Simulation summary

PET-OMat-S (machine-learned potential) run on Ag1 Ga1 Se1 Te1 (P3m1) finished: mean atomic volume = 23.4 A^3/atom
optB88-vdW run on O1 S1 Sr1 Zn1 (Cmcm) finished: mean atomic volume = 18.0 A^3/atom
PBE run on Na4SiGeS4O2 (Cm) finished: mean atomic volume = 21.2 A^3/atom
PBEsol run on Ca1 Li2 O7 Ta2 (I4/mmm) finished: mean atomic volume = 11.7 A^3/atom
PBEsol run on Cl3 Mg1 Tl1 (P6_3/mmc) finished: mean atomic volume = 24.6 A^3/atom
r2SCAN run on ordered Ta0.75Nb0.25W (Pmmm) finished: mean atomic volume = 16.9 A^3/atom
SevenNet-l3i5 (machine-learned potential) run on orthorhombic PtSi (Pnma) finished: mean atomic volume = 15.4 A^3/atom [expt.: volume 14.95 Å³/atom (diffraction)]
PBEsol run on CdHg3S4 (P-43m) finished: mean atomic volume = 25.4 A^3/atom